Bi31RuO48 (R3, #146) by hybrid DFT (HSE06) => calculated band gap 2.09 eV
Sc2Sn5O13 (P-1, #2) by hybrid DFT (HSE06) => calculated band gap 3.67 eV
K3LiCaCl6 (R-3c, #167) by hybrid DFT (HSE06) => calculated band gap 6.72 eV
wurtzite CuI by hybrid DFT (HSE06) => calculated band gap 2.75 eV [measured: CuI (F-43m): band gap = 2.95 eV]